Ca2Au2AsSb (P3m1, no. 156), neutral Ca vacancy (VCa) (site 1 of 2), 24-atom supercell, elemental reference states / PET-MAD-S 1.6 (machine-learned potential) / formation energy: 3.4 eV
(010) Ba2SrPd surface (Immm, no. 71), 12.1 Å thick layer / r2SCAN+SOC / density of states within about 0.2 eV of the Fermi level: 0.913 states/eV per atom
HgZn4S3Se2 (Imm2, no. 44) / PET-OMat-S+D3(BJ) (machine-learned potential) / volume: 22 Å³ per atom
Ta3VFe4P4 (Pm, no. 6) / rSCAN / density of states within about 0.4 eV of the Fermi level: 0.462 states/eV per atom
YNbN2O (Pmc21, no. 26) / MACE-MPA-0 (machine-learned potential) / shear modulus (Hill average): 46.56 GPa / Young's modulus (Hill average): 123.5 GPa / Poisson's ratio (Hill average): 0.326 / longitudinal speed of sound in a polycrystal: 5.692 km/s / transverse speed of sound in a polycrystal: 2.892 km/s / elastic Debye temperature: 405.6 K
La2Au4AgGa3 (C222, no. 21), In on the Au site (InAu) (site 2 of 3), substituted fraction x = 1/12 / DFT-HSE06 / substitution energy: 0.2 eV
TaVN (P3m1, no. 156) / DFT (LDA) / density of states within about 0.4 eV of the Fermi level: 0.538 states/eV per atom
VRu3 (P63/mmc), (10-10) surface, 4.7 Å film / DFT-HSE06 / work function: 4.7 eV
(001) Cu3ZnAl2 surface (Imma, no. 74), 18.8 Å thick layer / DFT-HSE06 / density of states within about 0.2 eV of the Fermi level: 0.178 states/eV per atom
YGa4Al (Pmma, no. 51), Cd on the Al site (CdAl), substituted fraction x = 1/4 / HISS / density of states within about 0.4 eV of the Fermi level: 0.304 states/eV per atom
Sc2Zr2BiAs (I4mm, no. 107), neutral Sc vacancy (VSc) (9-fold site), 30 atoms/cell / DFT (LDA) / density of states within about 0.4 eV of the Fermi level: 0.852 states/eV per atom
MgLa2Zn (P4/mmm, no. 123) / mBEEF / computed band gap: 0.0 eV
Y6Al2O (Fm-3m) / DFT-PBEsol / volume: 23 Å³ per atom
Ag3MnF7 (Cm), (010) surface, 7.1 Å film / PET-OMat-S (machine-learned potential) / surface energy: 0.3 J/m²
Mg5Zr3Ta (Imm2, no. 44) / r2SCAN+rVV10 / density of states within about 0.4 eV of the Fermi level: 0.651 states/eV per atom
RuCoCuAl (F-43m, no. 216) / DFT-PBEsol / density of states within about 0.2 eV of the Fermi level: 1.180 states/eV per atom / mean Fermi velocity: 2.689 10⁵ m/s / spin polarisation near the Fermi level: -41.04 % / shear modulus (Hill average): 76.64 GPa / Young's modulus (Hill average): 204.1 GPa / elastic constant C11: 240.6 GPa
Ba2InGa3 (Fmmm), neutral In-on-Ga antisite (site 1 of 2), 24-atom cell / r2SCAN+D3(BJ) / density of states within about 0.4 eV of the Fermi level: 0.546 states/eV per atom
AgRhF5 (C2/c, no. 15), neutral F vacancy (VF) (site 1 of 3), 28-atom supercell, elemental reference states / SevenNet-0 (machine-learned potential) / formation energy: 3.0 eV
Si3CSn2 (Cm), (010) surface, 7.7 Å film / DFT (LDA) (remark: doubtful: it includes the strain energy of another functional's geometry) / surface energy: 1.2 J/m²
(110) La2IrPd surface (P4/mmm, no. 123), 7.6 Å thick layer / r2SCAN+SOC / density of states within about 0.2 eV of the Fermi level: 0.545 states/eV per atom
Ga2TeSe (P63mc), sheet, 3 layers / DFT (LDA) (remark: doubtful) / electron affinity: 5.2 eV
lanthanum yttrium oxide (R-3, no. 148) / HSE06+BSE (remark: doubtful) / binding energy of the lowest direct exciton: 0.668 eV / energy of the lowest bright exciton: 5.257 eV / refractive index at 589 nm with excitons: 2.083
Ge4SSe2Te (Pm, no. 6), 2D form, 1 monolayer / DFT (LDA) / ionization energy: 4.9 eV
W2Mo3AlN6 (P3m1, no. 156) / r2SCAN-L / density of states within about 0.4 eV of the Fermi level: 0.585 states/eV per atom
(100) LaSnO surface (P4/nmm, no. 129), 6.1 Å thick layer / DFT-r2SCAN / surface energy: 0.7 J/m²
PtNi3O6 (R3, no. 146), neutral Cu at an interstitial site (Cu(i)), 40 atoms/cell / DFT-r2SCAN (remark: doubtful) / net spin moment of the cell: 1 μB / largest spin moment on one atom: 1.643 μB
Mn4FeNi5 (C2/m, no. 12) / DFT-PBEsol / density of states within about 0.2 eV of the Fermi level: 1.005 states/eV per atom / spin polarisation near the Fermi level: -66.46 % / largest spin moment on one atom: 3.389 μB
Ge6SnSe8 (R-3, no. 148) / rVV10 / bulk modulus: 28 GPa
(001) In3Te surface (Pnma, no. 62), 9.7 Å thick layer / WC (remark: doubtful: it includes the strain energy of another functional's geometry) / surface energy: 0.3 J/m²
TiZnIn2 (P4/mmm, no. 123) / DFT-PBEsol / formation energy: -0.2 eV per atom
TiCo2Sn (P4/mmm) / DFT-PBEsol / formation energy: -0.3 eV per atom; vs lab value: TiCo2Sn (Fm-3m): formation enthalpy = -154 kJ/mol (powder, 298 K, high-temperature direct synthesis calorimetry)
TaRu5Si4 (P4/mmm) / DFT-PBEsol / bulk modulus: 277 GPa